DFT results

Li2SrNb2Se7 in I4/mmm by DFT-PBEsol → mass per unit volume 5.183 g/cm^3, nearest-neighbor distance averaged over all atoms 2.602 Å, cell parameter a 5.115 Å, cell parameter along the c axis 20.57 Å, average distance from the Se site to its first coordination shell 2.553 Å
RuCoPtSi6 in Imm2 by PET-OMat-S (machine-learned potential) (remark: doubtful: it relaxed to a cell whose proportions differ from the given one's by over 8%) → Voigt–Reuss–Hill shear modulus 55.43 GPa, VRH-averaged elastic modulus E 147.9 GPa, Poisson's ratio (Voigt–Reuss–Hill average) 0.334, longitudinal acoustic velocity (polycrystalline average) 5.789 km s⁻¹, vt (polycrystal) 2.888 km s⁻¹, ΘD (elastic) 395.3 K
wurtzite AlAs by GFN1-xTB (tight binding) → Voigt–Reuss–Hill shear modulus 27.41 GPa, VRH-averaged elastic modulus E 72.38 GPa, c11 105.9 GPa, c12 54.07 GPa, c13 37.44 GPa, c33 134.2 GPa [lab value: AlAs (F-43m): shear modulus 42.4 GPa, Young's modulus 116 GPa]
Pb3Ge3WO12 in R3, under biaxial strain of +2% in the (0001) plane by DFT-PBEsol (remark: doubtful) → hole effective mass (harmonic mean over directions) 3.807 m0
AlB5N6 in R32, under biaxial strain of +1% in the (0001) plane by PBE+D3(BJ) → volume per atom 9.7 A^3/atom
CuAu-type MgIn, under biaxial strain of +2% in the (110) plane by WC → volume per atom 23.2 A^3/atom [lab value: unstrained MgIn (P4/mmm): volume 23.03 Å³/atom (diffraction)]
L10 FeNi in P4/mmm, under an applied pressure of 10 GPa by DFT-PBEsol → net magnetic moment μ 1.56 μ_B/atom [lab value: FeNi (alloy, Fm-3m) at ambient pressure: saturation moment per atom 1.64 μB (magnetic induction)]
GeSi3C3Sn in Pm, under an applied pressure of 2.5 GPa by CHGNet 0.3.0 (machine-learned potential) → volume per atom 13.8 A^3/atom
Mg2TiSiO6 in R-3, R-3 order with 100% unlike pairs by DFT-r2SCAN (remark: doubtful) → hole effective mass (harmonic mean over directions) 2.655 m0
cubic LaAlO3 in Pm-3m, under biaxial strain of -3% in the (110) plane by GW (G₀W₀@PBEsol) → theoretical lowest direct band-gap energy E_dir 4.631 eV [lab value: unstrained LaAlO3 (R-3c): band gap 5.6 eV (single crystal, optical measurement)]
HfTiSe4 in Pc by DFT-PBEsol (remark: without LO-TO splitting) → highest optical phonon frequency at Γ 294 cm-1
LuS in F-43m by DFT-PBE (remark: doubtful: it includes the strain energy of another functional's geometry) → ΔE relative to the B1 phase 353.6 meV atom⁻¹
Zn5SSe3Te in Imm2 by DFT (LDA) → hole effective mass (harmonic mean over directions) 0.221 m0
fcc Ti by DFT (LDA) → D(E) averaged from about 0.2 eV below to about 0.2 eV above EF 1.663 states/eV per atom, mean Fermi speed 3.600 10⁵ m/s, direction-averaged Drude plasma frequency 6.125 eV, directionally averaged resistivity–mean free path product 5.131 10⁻¹⁶ Ω m² [lab value: Ti (P63/mmc): plasma energy 2.52 eV (Drude fit by eye to infrared optical constants)]
SrAl2Si2 in P-3m1, +3% biaxial strain in the (0001) plane by DFT-PBEsol → D(E) averaged from about 0.2 eV below to about 0.2 eV above EF 0.187 states/eV per atom
ordered Sn0.5Ge0.5S, two-dimensional crystal, in-plane uniaxial ε = +0.75%, ⊥ shortest lattice translation by HSE06@PBE → theoretical lowest direct band-gap energy E_dir 2.065 eV
LiAg5Ge2 in Pm, with the lattice vectors of LiAg5Sn2 by DFT-PBE → theoretical band-gap energy 0.00 eV
MoSSe in P-6m2 by GFN1-xTB (tight binding) (remark: doubtful: it relaxed to a cell whose proportions differ from the given one's by over 8%) → CBM effective mass 0.81 m0
GeSiC2 in P-4m2, -2.25% biaxial strain in the (001) plane by DFT-PBE → lowest optical phonon frequency at Γ (imaginary shown as negative) 280.6 cm-1, average electronic part of the relative permittivity 7.428
NbMn3P4O16 in Pm by PBE+U → ΔEf -2.60 eV per atom
ScTlGe in F-43m by DFT-PBE → ΔEf 0.21 eV per atom
Ga2NP in P-4m2 by DFT-PBEsol → c44 84.31 GPa, Poisson's ratio (Voigt–Reuss–Hill average) 0.263, HV (empirical estimate) 10.06 GPa, longitudinal acoustic velocity (polycrystalline average) 6.448 km s⁻¹, vt (polycrystal) 3.657 km s⁻¹, ΘD (elastic) 486.9 K
YScV2O6 in P-3m1, non-spin-polarized by DFT-PBE → cell parameter a 3.350 Å, cell parameter along the c axis 12.20 Å, mass per unit volume 4.646 g/cm^3, nearest-neighbor distance averaged over all atoms 2.013 Å
LiNbO3-type NiTiO3 by DFT-PBE → volume per atom 10.2 A^3/atom [lab value: NiTiO3 (R-3): volume 10.11 Å³/atom (diffraction)]
Hf2TiVO8 in P2/m by DFT-PBE → cell parameter a 4.707 Å, unit cell dimension b 3.123 Å, cell parameter along the c axis 9.416 Å, mass per unit volume 7.005 g/cm^3, nearest-neighbor distance averaged over all atoms 1.984 Å, lattice parameter β (conventional cell) 90.66 deg
Ge2O3H2 in R-3, +0.75% shear strain between [11-20] and [1-100] by rev-vdW-DF2 → CBM effective mass 1.05 m0
Nb3Cr2N5 in C2/m, under biaxial strain of +3.6% in the (100) plane by DFT-r2SCAN → net magnetic moment μ 0.55 μ_B/atom
Bi3SbS6 in R3m by SCAN → CBM effective mass 0.22 m0
low quartz (SiO2), under an applied pressure of 5 GPa by DFT-PBE → enthalpy relative to the P6222 phase -37.74 meV atom⁻¹
BiSbTe3, sheet by PBE+D3 → theoretical band-gap energy 0.82 eV
YOCl in P4/nmm by SCAN → volume per atom 16.8 A^3/atom [lab value: volume 16.75 Å³/atom (diffraction)]
Sc5InN6 in C2/m by SevenNet-l3i5 (machine-learned potential) → bulk modulus B 190 GPa